- Li2VNbO6 (R3): CHGNet 0.3.0 (machine-learned potential) (remark: without LO-TO splitting) highest phonon wavenumber at q = 0 (without LO–TO splitting) 806 cm⁻¹
- CoZn2Te3 (Imm2): MACE-MPA-0 (machine-learned potential) (remark: without LO-TO splitting) highest phonon wavenumber at q = 0 (without LO–TO splitting) 200 cm⁻¹
- GaIn3Se3S (P3m1): MACE-MPA-0+D3(BJ) (machine-learned potential) (remark: without LO-TO splitting) highest phonon wavenumber at q = 0 (without LO–TO splitting) 280 cm⁻¹
- PdTi3Si4 (Pm): MACE-MPA-0 (machine-learned potential) (remark: without LO-TO splitting) highest phonon wavenumber at q = 0 (without LO–TO splitting) 369 cm⁻¹
- 4H-zinc sulphide: PBEsol (remark: without LO-TO splitting) highest phonon wavenumber at q = 0 (without LO–TO splitting) 338 cm⁻¹ [expt.: ZnS (F-43m): highest zone-centre phonon = 276.9 cm⁻¹ (inelastic neutron scattering at room temperature)]
- SnNbSr2O6 (C2/m): SevenNet-l3i5 (machine-learned potential) (remark: without LO-TO splitting) highest phonon wavenumber at q = 0 (without LO–TO splitting) 499 cm⁻¹
- magnesium sulphide (MgS) (P63mc): r2SCAN+D3(BJ) (remark: without LO-TO splitting) highest phonon wavenumber at q = 0 (without LO–TO splitting) 426 cm⁻¹ [expt.: MgS (Fm-3m): highest zone-centre phonon = 240 cm⁻¹ (infrared spectroscopy)]
- CaF2-type cobalt disilicide, +1.5% (001) biaxial strain: PET-OMAD-S (machine-learned potential) (remark: without LO-TO splitting) highest phonon wavenumber at q = 0 (without LO–TO splitting) 344 cm⁻¹